{"formula": "La2Hf2O5Se2", "sg": "I4/mmm", "case": "-1.5% biaxial strain in the (001) plane", "xc": "HSE03", "calculated band gap [eV]": 2.4}
{"formula": "NbMn8Ru3", "sg": "No. 156", "xc": "r²SCAN-L", "near-Fermi-level density of states (DOS, window half-width ≈ 0.4 eV) [states/eV per atom]": 1.143}
{"formula": "NbTaCo10", "sg": "No. 149", "case": "at 1.5 GPa", "xc": "DFT-r2SCAN", "a-axis lattice constant [angstrom]": 4.416, "c-axis length [angstrom]": 8.286, "ρ [g/cm^3]": 10.24, "mean nearest-neighbour distance [angstrom]": 2.499, "⟨dNN⟩ (Ta site, 12-fold coordination) [angstrom]": 2.552}
{"formula": "Ti2AuAg", "sg": "No. 51", "xc": "DFT-r2SCAN", "enthalpy of formation [eV per atom]": -0.3}
{"formula": "BaCu3O4", "sg": "No. 65", "case": "+1.5% uniaxial strain along [001]", "xc": "DFT-PBEsol", "remark": "doubtful", "net spin moment [μ_B/atom]": 0.1}
{"formula": "TaNi3", "sg": "No. 194", "xc": "DFT-PBEsol", "K0 [GPa]": 247}
{"formula": "Sc2MnPt9", "sg": "No. 139", "xc": "PBEsol+DMFT", "remark": "not the ground state", "largest long-lived d-shell local moment in the paramagnetic state [μ_B]": 3.857, "largest unscreened (instantaneous) d-shell local moment [μ_B]": 3.962}
{"formula": "Pb2Cu2Cr2TeS5", "sg": "No. 6", "xc": "DFT-HSE06", "maximum local spin moment [μ_B]": 3.127}
{"formula": "GeO2", "sg": "C2/m", "case": "+1% uniaxial strain along [001]", "xc": "DFT-HSE06", "d_max from O to its first coordination shell [angstrom]": 1.746, "mean transverse strain ε_trans [%]": -0.360}
{"formula": "Si2SSe3", "sg": "No. 12", "case": "C2/m order with 50% unlike pairs", "xc": "HLE17", "electron effective mass m* [mₑ]": 1.15}
{"formula": "Fe5Co6Ga", "sg": "Immm", "xc": "MACE-MPA-0 (machine-learned potential)", "remark": "without LO-TO splitting", "highest-frequency Γ mode without LO–TO splitting [cm-1]": 261}
{"formula": "Ga2AlPSe3", "sg": "No. 8", "xc": "DFT-r2SCAN", "volume [Å³ per atom]": 24}
{"formula": "C4H5NO4Te", "sg": "No. 2", "xc": "rVV10", "remark": "without LO-TO splitting", "highest-frequency Γ mode without LO–TO splitting [cm-1]": 3138}
{"formula": "Pd2Co3Ni2", "sg": "R3m", "case": "-1% biaxial strain in the (11-20) plane", "xc": "DFT-PBEsol", "a-axis lattice constant [angstrom]": 2.558, "c-axis length [angstrom]": 42.89, "ρ [g/cm^3]": 10.30, "mean nearest-neighbour distance [angstrom]": 2.454, "shortest bond length from Co to its first coordination sphere [angstrom]": 2.395, "d_max from Co to its first coordination shell [angstrom]": 2.612}
{"formula": "Ni3Ag2IrCu9", "sg": "No. 8", "xc": "PET-OMat-S (machine-learned potential)", "remark": "without LO-TO splitting", "highest-frequency Γ mode without LO–TO splitting [cm-1]": 258}
{"formula": "NbV3O10", "sg": "No. 1", "case": "at 6 GPa", "xc": "DFT-r2SCAN", "volume [Å³ per atom]": 12}
{"formula": "Sn3CuNi2", "sg": "No. 167", "xc": "SevenNet-l3i5 (machine-learned potential)", "remark": "without LO-TO splitting", "highest-frequency Γ mode without LO–TO splitting [cm-1]": 238}
{"formula": "SrLaAlO4", "sg": "I4mm", "xc": "TPSS", "enthalpy of formation [eV per atom]": -3.3}
{"formula": "MgBe3Se4", "sg": "No. 215", "xc": "PET-OMAD-S (machine-learned potential)", "K0 [GPa]": 67}
{"formula": "gamma-Ni2SiO4", "case": "at 5 GPa", "experiment": "Ni2SiO4 (Fd-3m) at ambient pressure: volume 9.30 Å³/atom (293 K, diffraction)", "xc": "DFT-r2SCAN", "volume [Å³ per atom]": 9}
{"formula": "SnGa4O7", "sg": "Pc", "xc": "DFT-r2SCAN", "average O-site bond length (first coordination sphere) [angstrom]": 1.865}
{"formula": "CeAuOS", "sg": "No. 67", "case": "+3.6% shear strain between [010] and [001]", "xc": "PBEsol+SOC", "net spin moment [μ_B/atom]": 0.2}
{"formula": "Cd2Hg3S2Te3", "sg": "No. 8", "xc": "Stillinger-Weber (force field)", "volume [Å³ per atom]": 30}
{"formula": "Pt", "sg": "No. 225", "experiment": "volume 15.08 Å³/atom (diffraction)", "xc": "GFN1-xTB (tight binding)", "volume [Å³ per atom]": 17}
{"formula": "Ta5AlC2", "sg": "No. 187", "case": "on the lattice of Hf5AlC2", "xc": "WC", "near-Fermi-level density of states (DOS, window half-width ≈ 0.2 eV) [states/eV per atom]": 0.733}
{"formula": "GaInPAs", "sg": "No. 17", "xc": "DFT-HSE06", "calculated band gap [eV]": 1.2}
{"formula": "SiBi4Te7", "sg": "No. 164", "case": "-0.75% biaxial strain in the (0001) plane", "xc": "DFT-HSE06", "calculated minimum direct band gap [eV]": 0.974}
{"formula": "Bi2SbS2", "sg": "No. 12", "case": "+1.5% biaxial strain in the (001) plane", "xc": "DFT-PBEsol", "volume [Å³ per atom]": 27}
{"formula": "CoNi2InSb", "sg": "P-6m2", "xc": "DFT-r2SCAN", "a-axis lattice constant [angstrom]": 4.139, "c-axis length [angstrom]": 5.153, "ρ [g/cm^3]": 8.967, "mean nearest-neighbour distance [angstrom]": 2.470, "shortest bond length from In to its first coordination sphere [angstrom]": 2.577, "d_max from In to its first coordination shell [angstrom]": 2.734}
{"formula": "NbMoIr2Co4", "sg": "No. 38", "xc": "DFT-PBEsol", "enthalpy of formation [eV per atom]": -0.3}
{"formula": "cabriite (Pd2CuSn)", "xc": "DFT-r2SCAN", "volume [Å³ per atom]": 15}
{"formula": "Tl2CdSiS4", "sg": "No. 121", "xc": "DFT-HSE06", "electron effective mass m* [mₑ]": 0.37}